DFT results

Nb2O5 in Pnma
functional: r²SCAN
shear modulus μ: 36 GPa
Young's modulus of elasticity: 97 GPa
measured: Nb2O5 (P2/m): shear modulus = 58.5 GPa (polycrystal, 295 K, sonic resonance); Nb2O5 (phase not stated): Young's modulus = 180 GPa (298 K)

NiHf3S6 in P31m
functional: r²SCAN
shear modulus μ: 42 GPa
Young's modulus of elasticity: 103 GPa